α-aluminum trihydride, +2% uniaxial strain along [0001]
functional: DFT (PBEsol)
electron effective mass: 0.31 m₀

ZrTa2HfSi4 (#25), +2% biaxial strain in the (001) plane
functional: DFT (PBE)
N(E) within ~0.2 eV of EF: 0.437 states/eV per atom
mean in-plane stress (negative in compression): 4.174 GPa

ordered Ge2.5Si0.5N4 (#166)
functional: MACE-MPA-0+D3(BJ) (machine-learned potential)
atomic volume: 10 Å^3/atom

PtPb3Se3Te (P4/mmm)
functional: DFT (PBEsol)
theoretical density: 9.379 g/cc
mean NN distance: 2.921 angstrom
unit-cell edge length a: 5.983 angstrom
cell length c: 5.842 angstrom
mean Pb-site bond distance (CN = 6): 2.968 angstrom

ordered Hf0.5Ti0.5N (#123)
functional: PET-MAD-S 1.6 (machine-learned potential)
G_VRH: 140.1 GPa
polycrystalline Young's modulus (Hill): 350.9 GPa
single-crystal elastic constant C11: 416.9 GPa
single-crystal elastic constant C12: 205.4 GPa
single-crystal elastic constant C13: 84.11 GPa
single-crystal elastic constant C33: 540.2 GPa

V2SrO4 (#36)
functional: PBE+U
magnetic moment per atom: 0.6 μ_B/atom

β-trisilicon tetranitride (#176)
functional: DFT-LDA
atomic volume: 10 Å^3/atom
measured: volume 10.42 Å³/atom (diffraction)

AlSc3O6 (#146)
functional: DFT (PBE)
atomic volume: 11 Å^3/atom

Pd5Co2Fe3 (#12), +1.6% biaxial strain in the (100) plane
functional: SevenNet-l3i5 (machine-learned potential)
atomic volume: 14 Å^3/atom

V3LiCs2F12 (#166)
functional: r2SCAN meta-GGA
magnetic moment per atom: 0.3 μ_B/atom

ZnLi (#166), at 6 GPa
functional: PET-OMat-S (machine-learned potential)
atomic volume: 13 Å^3/atom
measured: ZnLi (Fd-3m) at ambient pressure: volume 15.14 Å³/atom (diffraction)

AuCu3O2 (R-3m)
functional: MACE-MPA-0 (machine-learned potential)
incompressibility: 89 GPa

NbSi4C5 (I-4m2)
functional: DFT (PBEsol)
N(E) within ~0.2 eV of EF: 0.289 states/eV per atom

La2NiSnO6 (P4/mmm)
functional: DFT-LDA
N(E) within ~0.2 eV of EF: 0.150 states/eV per atom
DOS spin polarization near EF: 3.06 %

AgNaCs2F6 (#225)
functional: PBE+D4
atomic volume: 18 Å^3/atom

GaAlIn2Te6 (#1)
functional: MACE-MPA-0 (machine-learned potential)
G_VRH: 12.73 GPa
polycrystalline Young's modulus (Hill): 31.84 GPa
Voigt-Reuss-Hill Poisson ratio ν_VRH: 0.251
longitudinal acoustic velocity (polycrystalline average): 2.744 km s⁻¹
speed of sound (shear waves, polycrystal): 1.582 km s⁻¹
Debye temperature (elastic): 158.9 K

zinc-blende mercury(II) selenide, on the lattice of CdSe
functional: PBE+U
G_VRH: 12.97 GPa
polycrystalline Young's modulus (Hill): 35.82 GPa
single-crystal elastic constant C11: 58.85 GPa
single-crystal elastic constant C12: 45.77 GPa
single-crystal elastic constant C44: 20.45 GPa
measured: unstrained HgSe (F-43m): shear modulus 14.8 GPa (isotropic average of measured elastic constants), C11 59.5 GPa (single crystal, 298 K), C12 51 GPa (single crystal); unstrained HgSe (cubic, F-43m): C44 22 GPa

rock-salt KBr (Fm-3m), at 2 GPa
functional: GW (G0W0 from PBE)
calculated Eg: 7.3 eV
measured: KBr (rock salt, Fm-3m) at ambient pressure: band gap 7.4 eV (mostly low-temperature values)

RhCo (P-6m2), +3% biaxial strain in the (0001) plane
functional: rev-vdW-DF2
atomic volume: 13 Å^3/atom

anatase-type tin(IV) oxide (#141)
functional: DFT (PBE)
theoretical density: 5.863 g/cc
mean NN distance: 2.087 angstrom
unit-cell edge length a: 4.056 angstrom
cell length c: 10.38 angstrom
minimum Sn–neighbor distance d_min: 2.087 angstrom
measured: SnO2 (cassiterite, P42/mnm): density 7 g/cm³ (synthetic)

InCuGa2O4 (P-6m2), +3.38% shear strain between [0001] and [11-20]
functional: r2SCAN meta-GGA
strain energy per atom: 1.732 meV/atom
shear stress σs: 1.368 GPa

ordered GaP0.25As0.75 (#25)
functional: PBE0
calculated direct band gap: 2.399 eV
measured: GaP0.25As0.75 (alloy, F-43m): band gap 1.72 eV (film, photoluminescence)

CuCo (#221)
functional: r2SCAN meta-GGA
remark: doubtful: it includes the strain energy of another functional's geometry
total energy with respect to the P2/m structure: 182.2 meV/atom

TiPBr (#187), +1.5% biaxial strain in the (0001) plane, other dimensions held
functional: rVV10
strain energy per atom: 4.689 meV/atom
mean in-plane stress (negative in compression): 2.065 GPa